DFT results

Formula; Space group; System; Theory; Remark; Result; expt.
Ag2InBS4; I-4; +1% equibiaxial strain in (001); QSGW; -; calculated direct gap E_g,dir 2.879 eV; -
Y2InCu3; P4mm; in the unit cell of Y2AgCu3; mBEEF; -; calculated E_g 0.00 eV; -
W4Nb3; I4/mmm; -; optB88-vdW; -; mean atomic volume 16.8 A^3/atom; -
PbSn2ZnS4; Cm; -1.5% equibiaxial strain in (100); DFT (PBEsol); without LO-TO splitting; highest phonon wavenumber at q = 0 (without LO–TO splitting) 314 1/cm; -
Ra2SrHf2O7; I4/mmm; -; HLE16; -; CBM effective mass 0.65 m0; -
BaMgAg2V2O8; P-3; ε_[1-100] = +1.5%, uniaxial; DFT (r2SCAN); -; calculated direct gap E_g,dir 3.228 eV; -
MnO; R3m; on the lattice of CoO; PET-OMat-S (machine-learned potential); -; max. Γ phonon freq. (computed cell) 541.5 1/cm; -
ZnV2Te4; C2/m; -; PBEsol+SOC; -; "N(E) within ~0.2 eV of E_F 0.335 states/eV per atom; largest on-site spin moment 2.003 μB; maximum absolute site-resolved orbital moment m_orb 0.006 μB"; -
Ga2AlPN2; P3m1; -; hybrid DFT (HSE06); -; calculated E_g 0.00 eV; -
SnSeTe; P6_3mc; -; r2SCAN+rVV10; without LO-TO splitting; highest phonon wavenumber at q = 0 (without LO–TO splitting) 214 1/cm; -
Hf3SnS8; P2; -; GW (G₀W₀@HSE06); -; calculated E_g 1.21 eV; -
Mn2InSbO6; R3; in the unit cell of Mg2InSbO6; PBEsol+DMFT; -; "largest paramagnetic-state d-shell local moment at long times 4.839 μB; max. d-shell μ_inst 4.855 μB"; -
Hg3Sb2Cl2; P-1; -; DFT (LDA); -; E_f -0.32 eV/atom; -
ordered Sb2S1.5Se0.5Te; R3m; -; N12-SX; -; calculated E_g 0.33 eV; -
rock salt calcium telluride; Fm-3m; -; DFT (r2SCAN); -; mean atomic volume 32.6 A^3/atom; volume 31.93 Å³/atom (diffraction)
SrCa2LiN; P4/mmm; on the lattice of SrCa2AgN; hybrid DFT (HSE06); -; calculated E_g 0.00 eV; -
Au2Ga2Te3Se; C2; -; r2SCAN+D3(BJ); -; mean atomic volume 28.2 A^3/atom; -
Mg2SSe; R-3m; -; G0W0+BSE; -; refractive index at λ = 589 nm from the Bethe–Salpeter equation 2.565; -
ordered Cd0.25Hg0.75Te; R3m; -; r2SCAN+D4; -; E_f -0.27 eV/atom; -
Na2HgTe; Fm-3m; -; DFT (LDA); -; hole effective mass m_h* harmonically averaged over directions 0.184 m0; -
ordered Ta2.5Nb1.5Pt; Amm2; -; DFT (r2SCAN); -; Nb–neighbour distance averaged over the 14 closest atoms 3.030 angstrom; -
MgZn2N2; P-3m1; +1% equibiaxial strain in (0001); hybrid DFT (HSE06); -; calculated E_g 1.47 eV; -
RhCu2; Immm; -; DFT (PBEsol); -; intrinsic resistivity at 300 K 8.9 μΩ·cm; -
Ta5Pd2; I4/mmm; -; DFT (r2SCAN); -; "cell length a 3.285 angstrom; c-axis length 22.15 angstrom; ρ 15.53 g/cm³; mean nearest-neighbour (NN) spacing 2.769 angstrom; minimum first-shell coordination distance d_min of Pd 2.711 angstrom; maximum first-shell Pd–neighbour separation r_max 3.285 angstrom"; -
GaAl2BAs4; Pmm2; -; WC; -; E_f -0.19 eV/atom; -
gallium tantalate (GaTaO4); C2/m; -; DFT (r2SCAN); without LO-TO splitting; highest phonon wavenumber at q = 0 (without LO–TO splitting) 938 1/cm; -
ordered In0.125Ga0.875Se0.75S0.25; P3m1; -; DFT (LDA); -; CBM effective mass 0.13 m0; -
bromine (Br); R-3m; -; HSE06+D3; without LO-TO splitting; highest phonon wavenumber at q = 0 (without LO–TO splitting) 326 1/cm; Br (Cmce): highest zone-centre phonon 301 cm⁻¹ (Raman spectroscopy)
In2BP3; I-4m2; -; DFT (PBEsol); -; elastic-constant Debye temperature T_D 362.1 K; -
InAlAsSb; Pmm2; +2.4% uniaxial strain along [010], other dimensions held; DFT (r2SCAN); -; "E_strained − E_unstrained 5.218 meV per atom; uniaxial stress σ (positive in tension) 2.381 GPa"; -
ordered CsRb0.5Na1.5As; R-3m; -; DFT (LDA); doubtful: the cell and its end members may not have kept one structure; E_mix (ref. Cs3Na3As2 and Rb3Na3As2, both R-3m) 16.50 meV per atom; -
NiZrF6; R-3; -; SevenNet-0 (machine-learned potential); -; mean atomic volume 16.7 A^3/atom; -